DFT results

We ran HSE on the (11-20) facet of IrCo<sub>2</sub>Ni in No. 187 (7.8 Å thin film) and found that its magnetization M is 1.4 μB/atom. When RhSeSO<sub>8</sub> in No. 8 is calculated with PBEsol+DMFT, the maximum dynamically screened moment of a d shell in the paramagnetic state is 0.842 μ_B and the largest instantaneous d-electron local moment is 1.427 μ_B. When V_Ca⁰ in a sheet of Ca1 Cl6 Mn1 (32-atom cell) is calculated with GGA-PBEsol, the net spin magnetic moment per cell is 14 μ_B and the maximum spin magnetic moment on a single atom is 2.779 μ_B. When a neutral vacant germanium site (6-fold site) in ZrNi<sub>3</sub>Ge<sub>2</sub>Si<sub>2</sub> in No. 6 (periodic cell with 32 atoms) is calculated with r2SCAN+SOC, the N(E) within ~0.4 eV of E<sub>F</sub> is 0.441 states/eV per atom. We ran HSE on a lead atom occupying a tin lattice site in ordered SnSi<sub>1.5</sub>Ge<sub>1.5</sub>C in No. 5 (on 1 of 6 sublattice sites) (remark: doubtful: it includes the strain energy of another functional's geometry) and found that its energy of substitution is 0.8 eV. When a lead atom occupying a bismuth lattice site (site 1 of 2) in Ca<sub>8</sub>Bi<sub>5</sub>S in No. 82 (on 1 of 10 sublattice sites) is calculated with DFT-LDA, the N(E) within ~0.4 eV of E<sub>F</sub> is 0.366 states/eV per atom. When an arsenic atom occupying a nitrogen lattice site (site 2 of 2) in Hf<sub>8</sub>Al<sub>2</sub>C<sub>3</sub>N<sub>3</sub> in No. 164 (on 1 of 9 sublattice sites) is calculated with BLYP, the N(E) within ~0.4 eV of E<sub>F</sub> is 0.281 states/eV per atom. When ordered As<sub>2</sub>S<sub>1.5</sub>Te<sub>1.5</sub> in No. 8 is calculated with r2SCAN+D3(BJ), the directional harmonic mean hole mass ⟨1/m<sub>h</sub>*⟩⁻¹ is 0.289 m_e. We ran DFT-LDA on a thin (001)-oriented layer of Nb<sub>2</sub>Cu (approximately 9 Å thick, with V on the outermost Nb sites) (remark: doubtful) and found that its E<sub>vac</sub> − E<sub>F</sub> is 3.8 eV. When SrRuGa in P4/nmm is calculated with MACE-MPA-0 (machine-learned potential), the elastic modulus C<sub>44</sub> is 17.99 GPa, the VRH Poisson's ratio is 0.171, the polycrystalline longitudinal sound velocity is 2.992 km/s, the isotropic aggregate V<sub>S</sub> is 1.886 km/s and the elastic Debye temperature θ<sub>D</sub> is 211.5 K. We ran PBEsol+DMFT on a silicon atom occupying an aluminum lattice site (site 1 of 2) in RhNiAl<sub>2</sub> in No. 123 (on 1 of 12 sublattice sites) and found that its maximum dynamically screened moment of a d shell in the paramagnetic state is 0.097 μ_B and its largest instantaneous d-electron local moment is 1.097 μ_B. We ran GGA-PBEsol on RbNa2AsCl6 in R-3 and found that its atomic volume is 30 Å³/atom. We ran r²SCAN on a molybdenum atom occupying a bismuth lattice site (site 1 of 2) in La<sub>8</sub>SnBi<sub>4</sub>Te<sub>3</sub> in No. 166 (on 1 of 8 sublattice sites) and found that its energy of substitution is 5.7 eV. When a molybdenum atom occupying a tungsten lattice site in WFeCo<sub>2</sub> in No. 123 (on 1 of 8 sublattice sites) is calculated with GGA-PBEsol, the N(E) within ~0.4 eV of E<sub>F</sub> is 0.987 states/eV per atom. When the (010) facet of LaY<sub>2</sub>ScO<sub>6</sub> in No. 8 (7.4 Å thin film) is calculated with SevenNet-0 (machine-learned potential), the surface formation energy is 0.9 J/m2. We ran GGA-PBEsol on a neutral vacant silicon site (site 1 of 8) in Sn<sub>3</sub>Ge<sub>3</sub>Si<sub>8</sub> in No. 1 (periodic cell with 42 atoms) and found that its average outward relaxation of the first-neighbor shell around the defect is -0.477 Å and its maximum change in position of a host atom is 1.651 Å. When the (110) surface of Cd2SSe in I-42d (4.2 Å film) is calculated with GGA-PBEsol, the ionization potential (IP) is 5.8 eV. We ran PET-OMAD-S (machine-learned potential) on KCaBiI<sub>6</sub> in No. 149 and found that its atomic volume is 45 Å³/atom. When a thin (100)-oriented layer of ScNiC<sub>2</sub> (approximately 8 Å thick, with Fe on the outermost Ni sites) is calculated with HISS, the magnetization M is 0.2 μB/atom. When neutral nitrogen at an interstitial site in V<sub>2</sub>Pd in No. 227 (periodic cell with 24 atoms) is calculated with HSE, the N(E) within ~0.4 eV of E<sub>F</sub> is 0.612 states/eV per atom. When the (100) facet of Pd<sub>8</sub>Au in No. 139 (12.4 Å thin film) is calculated with WC (remark: doubtful: it includes the strain energy of another functional's geometry), the surface formation energy is 2.0 J/m2. We ran PBEsol+DMFT on a bromine atom occupying a sulfur lattice site (site 3 of 8) in NbSn<sub>3</sub>S<sub>8</sub> in No. 156 (on 1 of 24 sublattice sites) (remark: doubtful: the cells may differ in a second way, such as a distortion that only some of them made, so their differences needn't come from the stated change) and found that its maximum dynamically screened moment of a d shell in the paramagnetic state is 0.343 μ_B. We ran GGA-PBEsol on Pb3O4 in Pbam and found that its atomic volume is 17 Å³/atom. In experiments on Pb3O4 (P42/mbc), the volume is 18.20 Å³/atom (293 K, diffraction). When neutral antisite indium on the aluminum sublattice (site 1 of 2) in ordered In<sub>0.2</sub>Al<sub>0.8</sub>N in No. 44 (periodic cell with 50 atoms) is calculated with HSE, the average outward relaxation of the first-neighbor shell around the defect is 0.205 Å and the maximum change in position of a host atom is 0.218 Å.